Formula & Symmetry & System & Method & Remark & Result & expt. \\
\hline
ZrTiSn2S8 & C2/m & -3.6% biaxial strain in the (001) plane, other dimensions held & DFT-r2SCAN & - & mean distance to the nearest neighbour 2.474 Å; shortest distance from Sn to its first shell of neighbours 2.506 Å; longest distance from Sn to its first shell of neighbours 2.579 Å & - \\
aluminum vanadium selenide AlVSe₄ & - & sheet & DFT-PBE & doubtful: it includes the strain energy of another functional's geometry & energy of formation -0.59 eV/atom & - \\
ordered Ga₀.₅Al₀.₅N & P3m1 & (0001) plane strained biaxially by +1% & GW (G₀W₀@PBE) & - & calculated smallest direct gap 4.219 eV & - \\
ordered Ga₀.₅Al₀.₅P & Pmc2₁ & +2.4% strain along the [001] axis, no transverse cell relaxation & DFT-PBE & - & hole mass (harmonic mean over directions) 0.320 m_e; energy relative to the unstrained cell 6.139 meV/atom; uniaxial stress, positive in tension 3.910 GPa & - \\
indium gallium arsenide InGa₂As₃ & Pm & ordered Pm structure with 50% unlike-atom pairs & PBE0 & - & calculated band gap 1.49 eV & - \\
tin carbide Sn₆C₅ & C2/m & - & DFT-PBEsol & - & lattice constant a 5.922 Å; lattice constant b 10.09 Å; lattice constant c 5.925 Å; density 7.742 g/cm³; mean distance to the nearest neighbour 2.349 Å; β of the conventional cell 110.6 ° & - \\
ordered Cd₀.₅Zn₀.₅SnO₃ & R3 & shear strain of +3% between the [11-20] and [0001] directions & DFT-PBE & - & mean distance to the nearest neighbour 2.083 Å; shortest distance from O to its first shell of neighbours 2.058 Å; longest distance from O to its first shell of neighbours 2.441 Å & - \\
TiSnS3Se & P3m1 & +1.6% biaxial strain in the (0001) plane & MACE-MPA-0+D3(BJ) (machine-learned potential) & - & energy relative to the unstrained cell 5.107 meV/atom; mean in-plane stress, positive in tension 2.308 GPa & - \\
orthorhombic barium metatitanate & - & (010) plane strained biaxially by +1.5% & PET-OMat-S+D3(BJ) (machine-learned potential) & - & volume 13.5 Å³/atom & unstrained BaTiO3 (Amm2): volume 12.85 Å³/atom (diffraction) \\
Si2GeO6 & C222 & -1.5% biaxial strain in the (100) plane & DFT-PBE & - & volume 14.6 Å³/atom & - \\
zinc tin oxide ZnSnO₂ & P4mm & external pressure of 2 GPa & PBE+D3(BJ) & - & lowest optical phonon at the zone centre (negative if imaginary) 149.8 cm⁻¹ & - \\
Lu2GeSiO7 & Pm & - & BLYP & doubtful & hole mass (harmonic mean over directions) 4.509 m_e & - \\
TiMoSe2Te2 & - & sheet & MS2 & doubtful & work function 5.00 eV & - \\
CuGa₂SiN₄ & P-6m2 & (0001) plane strained biaxially by +1.5% & MACE-MPA-0 (machine-learned potential) & - & volume 10.7 Å³/atom & - \\
indium chromium oxide In₂CrO₆ & P-31m & -3% [0001] uniaxial strain & MACE-MPA-0+D3(BJ) (machine-learned potential) & - & volume 11.8 Å³/atom & - \\
PtTa₄C₄Sn & P3m1 & external pressure of 1.5 GPa & DFT-PBEsol & - & change in volume -0.829 % & - \\
α-trigermanium tetranitride & - & -1% [0001] uniaxial strain & PET-OMat-S+D3(BJ) (machine-learned potential) & - & energy relative to the unstrained cell 1.072 meV/atom; uniaxial stress, positive in tension -2.709 GPa & - \\
Fe-Cu compound FeCu₂ & Fm-3m & - & DFT-r2SCAN & - & volume 14.3 Å³/atom & - \\
ordered Sn₀.₂₅Ge₀.₇₅Se₀.₆₂₅Te₀.₃₇₅ & Pm & - & rVV10 & doubtful & mean electron mass 0.26 m_e & - \\
ordered InSe₀.₇₅S₀.₂₅ & P3m1 & - & r²SCAN+rVV10 & - & elastic constant C13 12.48 GPa; elastic constant C33 35.12 GPa; elastic constant C44 9.25 GPa & - \\
cadmium manganese telluride CdMnTe₂ & Cm & shear strain of +2.25% between the [100] and [010] directions & vdW-DF2 & - & net moment 0.00 μB/atom & - \\
Ti₃CN₂ & C2/m & C2/m ordering & DFT-PBE & - & energy of formation -1.53 eV/atom & - \\
niobium monophosphide & P-6m2 & - & DFT-r2SCAN & without LO-TO splitting & top optical phonon 367 cm-1 & NbP (I41md): highest zone-centre phonon 391 cm⁻¹ (single crystal, Raman at room temperature) \\
lead titanium tin oxide Pb₂TiSnO₆ & R3m & - & DFT-PBE & - & density 8.360 g/cm³; mean distance to the nearest neighbour 2.086 Å; lattice constant a 5.733 Å; lattice constant c 14.17 Å; mean distance from the Ti site to its 6 nearest neighbours 1.992 Å & - \\
ordered YSc₀.₅Ga₀.₅N₂ & P2/m & - & HSE03 & - & calculated band gap 1.33 eV & - \\
InGa₂B₂N₅ & I-4m2 & - & DFT-PBEsol & - & bulk modulus 228 GPa & - \\
Hf₂TiCN₂ & P3m1 & (11-20) plane strained biaxially by +1% & PW91 & - & density of states within about 0.2 eV of the Fermi level 0.314 states/eV per atom & - \\
Mg₂PBr & P3m1 & (0001) plane strained biaxially by -2.4% & DFT-PBE & - & lowest optical phonon at the zone centre (negative if imaginary) 71.23 cm⁻¹ & - \\
niobium manganese nickel arsenide NbMn₄Ni₄As₄ & I4/m & - & DFT-PBE & - & largest spin moment on one atom 3.220 μB & - \\
GaIn₂BN₄ & Cm & external pressure of 4 GPa & GFN1-xTB (tight binding) & - & volume 12.6 Å³/atom & - \\
ordered PbZr₀.₅Ti₀.₅O₃ & P4/mmm & external pressure of 7.5 GPa & DFT-PBEsol & - & volume 12.6 Å³/atom & - \\
In₃Se₂S & - & sheet & DFT-PBEsol & doubtful & ionization energy 5.80 eV & - \\